| Compound | Space group | System | Theory | Result | experiment |
|---|---|---|---|---|---|
| ordered In$_{0.5}$Ga$_{0.5}$N | P3m1 | +2.4% [0001] uniaxial strain | DFT-PBEsol | E(ε) − E(0) 6.185 meV per atom; axial stress under uniaxial loading (tensile positive) 6.370 GPa | - |
| LuInGa$_2$O$_6$ | P-3m1 | (0001) in-plane biaxial strain of -2% | HSE06@PBE | calculated energy gap 3.92 eV | - |
| TiRh | P4/mmm | +3.6% biaxial strain in the (001) plane | SevenNet-0 (machine-learned potential) | volume 15.1 Å³ per atom | unstrained TiRh (P4/mmm): volume = 14.60 Å³/atom (diffraction) |
| ZrMoS$_4$ | P-6m2 | - | DFT (LDA) | volume 18.8 Å³ per atom | - |